Simulation summary

alpha-elemental tin
functional: PBEsol
DOS within ~0.4 eV of E$_{F}$: 0.089 states/eV per atom
Hill shear modulus: 22.00 GPa
E$_{VRH}$: 56.12 GPa
C$_{11}$: 62.23 GPa
C$_{12}$: 31.40 GPa
C$_{44}$: 27.92 GPa
experiment: C11 = 69.1 GPa (α (diamond cubic)), C12 = 29 GPa (diamond), C44 = 36.2 GPa (inelastic neutron scattering); Sn (I41/amd): shear modulus = 20.8 GPa, Young's modulus = 55 GPa (polycrystal, rolled)

orthorhombic ReS₈TiW₂ (#25)
functional: PBE+D3(BJ)
DOS within ~0.4 eV of E$_{F}$: 0.401 states/eV per atom